Compound	Space group	Case	Functional	Remark	Result	measured
In7P5Sb2	P1, #1	-	hybrid DFT (HSE06)	-	computed maximum bandgap in the neighbourhood of the Fermi energy 0.589 eV; computed electronic gap between occupied and empty levels 0.589 eV	-
Ge3Si2	Imm2	-	DFT (r2SCAN)	-	computed maximum bandgap in the neighbourhood of the Fermi energy 0.580 eV; computed electronic gap between occupied and empty levels 0.580 eV	Si0.4Ge0.6 (alloy, amorphous): optical gap = 1.41 eV (film, hydrogenated alloy)
ordered In0.75Ga0.125Al0.125N	P3m1, #156	neutral He in an interstitial position, 32-atom cell	r2SCAN+rVV10	-	computed maximum bandgap in the neighbourhood of the Fermi energy 0.765 eV; computed electronic gap between occupied and empty levels 0.765 eV	-
TiVO3	R-3, #148	Sn substitutional on Ti, 1 in 8	hybrid DFT (HSE06)	-	computed maximum bandgap in the neighbourhood of the Fermi energy 1.746 eV; computed electronic gap between occupied and empty levels 1.746 eV; total spin magnetic moment of the cell 0.000 μ_B; largest atomic spin magnetic moment 2.298 μ_B	-
α-rhombohedral B	-	Mn substitutional (6-fold site), 1 in 48	TASK	-	computed maximum bandgap in the neighbourhood of the Fermi energy 0.625 eV; computed electronic gap between occupied and empty levels 0.625 eV	undoped B (phase not stated): band gap = 1.55 eV (298 K)
chalcopyrite MgSiP2	-	Zr substitutional on Mg, 1 in 10	DD-RSH-CAM	-	computed maximum bandgap in the neighbourhood of the Fermi energy 1.226 eV; computed electronic gap between occupied and empty levels 0.426 eV; total spin magnetic moment of the cell 1.998 μ_B; largest atomic spin magnetic moment 0.939 μ_B	undoped MgSiP2 (chalcopyrite, I-42d): band gap = 2.34 eV (UV-vis-NIR transmittance)
MgY2Te4	I41/amd	Ag substituting for Mg, 1 in 4	WC	-	computed maximum bandgap in the neighbourhood of the Fermi energy 0.384 eV; computed electronic gap between occupied and empty levels 0.000 eV	-
cubic CaSiO3 perovskite	Pm-3m, #221	Rh substitutional on Ca, 1 in 8	hybrid DFT (HSE06)	doubtful	computed maximum bandgap in the neighbourhood of the Fermi energy 2.827 eV	-
ordered YSc1.5In0.5N3	Pmm2, #25	neutral Y vacancy (site 1 of 2), 24-atom cell	hybrid DFT (HSE06)	-	computed maximum bandgap in the neighbourhood of the Fermi energy 0.947 eV; computed electronic gap between occupied and empty levels 0.000 eV; total spin magnetic moment of the cell 3 μ_B; largest atomic spin magnetic moment 0.407 μ_B	-
LiGaAs2O7	C2, #5	neutral O vacancy (site 1 of 4), 33-atom cell	DD-r2SCANH	-	computed maximum bandgap in the neighbourhood of the Fermi energy 4.988 eV; computed electronic gap between occupied and empty levels 4.988 eV	-
Ca2YAgSe4	P2/m	Br substituting for Se (next to 2 Ag, 3 Ca and 1 Y), 1 in 16	optB86b-vdW	-	computed maximum bandgap in the neighbourhood of the Fermi energy 0.980 eV; computed electronic gap between occupied and empty levels 0.000 eV	-
InSiTe3	P-31m	P substituting for Te, 1 in 18	HSE06+D3(BJ)	-	computed maximum bandgap in the neighbourhood of the Fermi energy 0.631 eV; computed electronic gap between occupied and empty levels 0.000 eV	-
Ba2V2O7	P-1	Ti substituting for V (5-fold site), 1 in 8	DSH	-	computed maximum bandgap in the neighbourhood of the Fermi energy 4.771 eV; computed electronic gap between occupied and empty levels 4.771 eV; total spin magnetic moment of the cell 1 μ_B; largest atomic spin magnetic moment 0.829 μ_B	-
La2W2O9	P-1	Mo substituting for La (site 1 of 2), 1 in 4	hybrid DFT (HSE06)	-	computed maximum bandgap in the neighbourhood of the Fermi energy 2.375 eV; computed electronic gap between occupied and empty levels 2.375 eV; total spin magnetic moment of the cell 3 μ_B; largest atomic spin magnetic moment 1.777 μ_B	-
Mg5SbZn3S9	P1, #1	middle pair	Hartree-Fock	-	computed maximum bandgap in the neighbourhood of the Fermi energy 6.691 eV; computed electronic gap between occupied and empty levels 6.691 eV	-
K2BaMo2O8	R-3m, #166	neutral O vacancy (2-fold site), 26-atom cell	PBE0-1/3	doubtful	computed maximum bandgap in the neighbourhood of the Fermi energy 4.354 eV	-
ordered Sn1.5Ge0.5SiN4	R3m, #160	P substitutional on N (next to 2 Si and 2 Sn), 1 in 16	hybrid DFT (HSE06)	-	computed maximum bandgap in the neighbourhood of the Fermi energy 0.656 eV; computed electronic gap between occupied and empty levels 0.656 eV	-
Sc2In3GaN6	C2/m	neutral Ga-on-In antisite (site 1 of 2), 36-atom cell	DFT-PBEsol	-	computed maximum bandgap in the neighbourhood of the Fermi energy 0.581 eV; computed electronic gap between occupied and empty levels 0.581 eV	-
pyrite-type PbO2	-	Mn substitutional on Pb, 1 in 8	hybrid DFT (HSE06)	-	computed maximum bandgap in the neighbourhood of the Fermi energy 0.510 eV; computed electronic gap between occupied and empty levels 0.510 eV; total spin magnetic moment of the cell 3 μ_B; largest atomic spin magnetic moment 2.919 μ_B	undoped PbO2 (β, P42/mnm): optical gap = 1.7 eV
Cd2SnS2Se	P3m1	-	hybrid DFT (HSE06)	-	computed maximum bandgap in the neighbourhood of the Fermi energy 0.426 eV; computed electronic gap between occupied and empty levels 0.426 eV	-
YScN2	R3m, #160	O substitutional on N (site 8 of 8), 1 in 24	hybrid DFT (HSE06)	-	computed maximum bandgap in the neighbourhood of the Fermi energy 0.960 eV; computed electronic gap between occupied and empty levels 0.000 eV	-
ordered CdSe0.5Te0.5	Cm, #8	I substitutional on Se (site 4 of 4), 1 in 8	r2SCAN+rVV10	-	computed maximum bandgap in the neighbourhood of the Fermi energy 0.664 eV; computed electronic gap between occupied and empty levels 0.000 eV	-
In2Ga3Al2N7	Cm, #8	Si substitutional on Ga (site 3 of 3), 11.1% Si	DFT (r2SCAN)	-	computed maximum bandgap in the neighbourhood of the Fermi energy 1.536 eV; computed electronic gap between occupied and empty levels 0.000 eV	-
MgSc2MoO6	R3, #146	Sb substitutional on Mg, 1 in 4	B3LYP	doubtful	computed maximum bandgap in the neighbourhood of the Fermi energy 1.826 eV	-
Sc4CdZnO8	F-43m	neutral Zn-on-Sc antisite, 28-atom cell	r2SCAN+D3(BJ)-ATM	-	computed maximum bandgap in the neighbourhood of the Fermi energy 3.243 eV; computed electronic gap between occupied and empty levels 0.000 eV	-
Pb4Cd3SnSe8	Pm, #6	neutral Sn antisite on the Pb site (site 1 of 4), 32-atom cell	HSE12s	-	computed maximum bandgap in the neighbourhood of the Fermi energy 0.710 eV; computed electronic gap between occupied and empty levels 0.710 eV	-
Pb7S3Se2Te2	P1, #1	Cl substitutional on Se (site 1 of 2), 1 in 4	hybrid DFT (HSE06)	-	computed maximum bandgap in the neighbourhood of the Fermi energy 0.779 eV; computed electronic gap between occupied and empty levels 0.000 eV	-
Cd6HgS5Se2	R3m, #160	neutral S vacancy (site 2 of 5), 42-atom cell	DFT (r2SCAN)	-	computed maximum bandgap in the neighbourhood of the Fermi energy 0.625 eV; computed electronic gap between occupied and empty levels 0.625 eV	-
ZrGe5N8	I-4, #82	neutral Ge vacancy (site 1 of 2), 28-atom cell	GW (G₀W₀@r2SCAN)	-	computed maximum bandgap in the neighbourhood of the Fermi energy 0.891 eV; computed electronic gap between occupied and empty levels 0.891 eV	-
Mg3Cd2HgS6	Cm, #8	-	TASK	-	computed maximum bandgap in the neighbourhood of the Fermi energy 2.847 eV; computed electronic gap between occupied and empty levels 2.847 eV	-
MgCd5S6	R3, #146	Sb substitutional on S (site 4 of 4), 4.17% Sb	DD-PBE0	doubtful: the k-mesh, or the interpolation on it, may be too coarse	computed maximum bandgap in the neighbourhood of the Fermi energy 0.995 eV	-
double perovskite Ca2FeOsO6	P21/c	neutral F interstitial, 40-atom cell	hybrid DFT (HSE06)	doubtful	computed maximum bandgap in the neighbourhood of the Fermi energy 0.796 eV; computed electronic gap between occupied and empty levels 0.796 eV; total spin magnetic moment of the cell 9 μ_B; largest atomic spin magnetic moment 4.163 μ_B	undoped Ca2FeOsO6 (P21/c): band gap = 1.2 eV